Calculated properties

Within LDA, Cd2SnSSe2 (P-3m1) is found to have a formation energy of -0.49 eV/atom.

Within SCAN+rVV10, In5N2As3 (R3m) is found to have a calculated band gap of 0.00 eV.

PdSi (Pm-3m) was studied in PBEsol, where its volume equals 13.8 Å³/atom. In the lab, PdSi (Pnma) shows a volume of 14.65 Å³/atom (diffraction).

Within PBEsol, Fe2Pt7 (P-31m) is found to have a magnetic moment of 0.93 μB/atom.

Within BEEF-vdW, CrRh2Te4 (C2/m) (-2% biaxial strain in the (100) plane) is found to have a calculated band gap of 0.00 eV.

LaRu2Si2 (I4/mmm) was studied in r2SCAN, where its density of states within about 0.2 eV of the Fermi level equals 0.389 states/eV per atom.

Within GW (G0W0 from r²SCAN), C5H5Br2N (Pca2_1) is found to have a calculated band gap of 5.17 eV.

zircon ScVO4 (+3% biaxial strain in the (110) plane) was studied in HSE06, where its calculated band gap equals 4.11 eV. In experiments on unstrained ScVO4 (I41/amd), the optical gap is 3.49 eV (77 K, lowest band of the luminescence excitation spectrum).

BaSCl (C2/m) was studied in PBEsol, where its static dielectric constant equals 10.7.

Ni3Ga2Se2 (R-3m) was studied in PET-OMat-S (machine-learned potential), where its elastic constant C44 equals 48.55 GPa, its Poisson's ratio (Hill average) equals 0.291, its longitudinal speed of sound in a polycrystal equals 4.259 km/s, its transverse speed of sound in a polycrystal equals 2.314 km/s and its elastic Debye temperature equals 306.9 K.

Within PBEsol, Bi2O2Te (I4/mmm) is found to have a volume of 19.9 Å³/atom.

Within PBEsol, Sb3AuO6 (P2/m) is found to have a density of 7.388 g/cm³, a mean distance to the nearest neighbour of 2.090 Å, a lattice constant a of 4.003 Å, a lattice constant b of 5.486 Å, a lattice constant c of 6.821 Å and a β of the conventional cell of 98.93 °.

Within MS1, ZrSiC2 (Pmc21) (remark: doubtful: it includes the strain energy of another functional's geometry) is found to have a formation energy of -0.12 eV/atom.

Within ωB97X, Rb2PbTe2 (Ibam) (+0.75% biaxial strain in the (001) plane) is found to have a calculated smallest direct gap of 5.493 eV.

Within SevenNet-0 (machine-learned potential), IrAsF6 (R-3) is found to have an elastic constant C44 of 35.74 GPa, a Poisson's ratio (Hill average) of 0.224, a longitudinal speed of sound in a polycrystal of 3.179 km/s, a transverse speed of sound in a polycrystal of 1.896 km/s and an elastic Debye temperature of 257.7 K.

Within r2SCAN, ordered Mg0.875Zn0.125 (P-6m2) (+1% uniaxial strain along [1-100]) is found to have a calculated band gap of 0.00 eV.

Within HSE06, CsTaAs2O8 (C2/m) (-1% biaxial strain in the (010) plane) is found to have an electron effective mass of 1.03 m_e.

Within GFN1-xTB (tight binding), NbMoWReSe8 (Pmm2) (+0.75% biaxial strain in the (010) plane) is found to have a density of states within about 0.4 eV of the Fermi level of 0.488 states/eV per atom, an energy relative to the unstrained cell of 0.945 meV/atom and a mean in-plane stress, positive in tension of 0.900 GPa.

ScCuSe2 (R-3m) was studied in PBEsol, where its elastic constant C44 equals -0.59 GPa.

Within TASK, CB4Cl6O (R3m) (+3% shear strain between [11-20] and [0001]) (remark: doubtful) is found to have a hole mass (harmonic mean over directions) of 5.282 m_e.

NbIr (P4/mmm) (-2% uniaxial strain along [001]) was studied in r2SCAN (remark: doubtful), where its energy relative to the unstrained cell equals 7.571 meV/atom.

C23H12F3NO6Te4 (P-1) was studied in DSH, where its calculated band gap equals 2.11 eV.

Within AK13, C7H6N4Te3 (P-1) (remark: doubtful) is found to have an electron effective mass of 1.79 m_e.

Within rVV10, C6H8B2O4 (P-1) (remark: doubtful) is found to have a hole mass (harmonic mean over directions) of 1.643 m_e.